Simulation summary

Crystal  Space group  System  measured  Functional  Remark  Result
ScHSSe  Cmc21  +1% biaxial strain in the (010) plane  -  r2SCAN+rVV10  -  mean electron effective mass 1.04 electron masses
orthorhombic SrCu$_2$O$_3$  No. 59  -  -  BLYP  -  volume 14.5 Å³ per atom
CoAg6Al  P4/mmm  -  -  LDA (VWN)  -  net magnetic moment 0.00 μB per atom
tetragonal CHN  No. 107  at 3 GPa  -  r2SCAN+rVV10  -  volume 10.1 Å³ per atom
hexagonal Ta$_2$Nb$_2$VN$_5$  No. 187  +1.5% biaxial strain in the (0001) plane  -  DFT (r2SCAN)  -  strain normal to the (0001) plane -0.480 %
trigonal TiSn$_3$S$_7$Te  No. 156  -1.2% uniaxial strain along [11-20]  -  r2SCAN+rVV10  doubtful: the average over energy may be far from the value at the Fermi level itself, and can even change the other way  density of states within about 0.4 eV of the Fermi level 0.270 states/eV per atom
tetragonal Ti$_5$SnSi$_2$  No. 140  -  -  SevenNet-0 (machine-learned potential)  -  lowest optical phonon at the zone centre (negative if imaginary) 99.63 cm⁻¹
Nb7Pt  R-3m  -  -  hybrid DFT (HSE06)  -  density of states within about 0.4 eV of the Fermi level 0.622 states/eV per atom
hexagonal SrAl$_2$P$_2$  No. 194  -  -  LAK  -  mean electron effective mass 0.44 electron masses
orthorhombic Cu$_6$MgGe  No. 38  -  -  hybrid DFT (HSE06)  doubtful: it includes the strain energy of another functional's geometry  energy relative to the P4/mmm order 5.177 meV/atom
HfZr3Se6Te2  P3m1  -  -  rev-vdW-DF2  -  volume 26.3 Å³ per atom
scheelite-type CaMoO$_4$  No. 88  -1% biaxial strain in the (001) plane  -  DFT (PBEsol)  -  energy relative to the unstrained cell 1.661 meV/atom; mean in-plane stress, positive in tension -1.826 GPa
hexagonal Co$_7$Pd  No. 187  -  -  EAM (force field)  -  volume 11.7 Å³ per atom
Na2SrSe2  P-3m1  +2% biaxial strain in the (11-20) plane, other dimensions held  -  MACE-MPA-0+D3(BJ) (machine-learned potential)  -  energy relative to the unstrained cell 5.294 meV/atom; mean in-plane stress, positive in tension 1.492 GPa
orthorhombic FeCo$_3$Ni$_4$  No. 71  -0.8% biaxial strain in the (100) plane  -  MACE-MPA-0 (machine-learned potential)  -  energy relative to the unstrained cell 1.146 meV/atom; mean in-plane stress, positive in tension -2.128 GPa
Sc2TeN  P4/mmm  -  -  PET-OMAD-S (machine-learned potential)  -  bulk modulus 107 GPa
IrRu6  R-3m  -  -  SevenNet-l3i5 (machine-learned potential)  -  formation energy 0.07 eV per atom
PuSe2  P4/nmm  -  -  TASK  -  density of states within about 0.2 eV of the Fermi level 0.906 states/eV per atom; spin polarisation near the Fermi level 86.34 %; largest spin moment on one atom 5.177 μB
β-B2O3  Cmc21  -  -  DFT (PBEsol)  -  energy relative to the P3121 structure -41.65 meV/atom
Heusler Mn$_2$VAl  -  -  saturation moment per atom 0.485 μB (L21, 5 K)  r2SCAN+SOC  doubtful  net magnetic moment 0.50 μB per atom
tetragonal CsCd$_4$Bi$_3$  No. 123  -  -  DFT (PBEsol)  -  theoretical band gap 0.00 eV
triclinic C$_6$Al$_2$Cl$_{10}$N$_2$S$_4$  No. 2  -  volume 22.63 Å³/atom (293 K, diffraction)  r2SCAN+D4  -  volume 22.0 Å³ per atom
RuVCoGa  F-43m  -  -  r2SCAN-L  -  formation energy -0.36 eV per atom
cubic Fe  No. 225  +1% uniaxial strain along [111]  -  GW (G0W0 from PBE)  -  spin polarisation near the Fermi level -6.61 %